formula & symmetry & system & lab value & method & remark & result \\
\hline
half-Heusler HfIrSb & F-43m & (110) surface & - & r2SCAN+rVV10 & - & VBM depth below vacuum (semi-local functional) 4.46 eV; χ (semilocal DFT) 3.06 eV \\
KEuO$_{2}$ & R$\bar{3}$m, rhombohedral & - & - & r2SCAN & - & cell volume per atom 16.9 Å³ per atom \\
Zn in GaN & - & - & - & VASP (PBE+U) & - & log₁₀ C$_{p}$ -4.74 cm³/s; radiative electron-capture coefficient C$_{n}$ 0.826 10⁻¹³ cm³/s \\
TiOBr$_{2}$ & C2/m, monoclinic & - & - & r2SCAN+rVV10 & - & enthalpy of formation -2.10 eV atom⁻¹ \\
Li/S co-doped ZnTe (Li: 10^18.85 cm⁻³, S: 10^20.7 cm⁻³, growth temperature: 1000 °C, anion share: 0.96) & - & - & - & VASP (PBEsol with hybrid band edges) & in holes, at the solubility limit & log₁₀(doping limit/cm⁻³) 19.00 \\
YAlO$_{3}$ & Imma, orthorhombic & - & YAlO3 (P63/mmc): volume 12.34 Å³/atom (diffraction) & r2SCAN & - & cell volume per atom 10.1 Å³ per atom \\
CaAcSi & P63/mmc & - & - & r2SCAN & - & cell volume per atom 29.6 Å³ per atom \\
NaLiMg$_{2}$Cl$_{6}$ & C2/m, monoclinic & - & - & HSE06 & - & theoretical band-gap energy 7.09 eV \\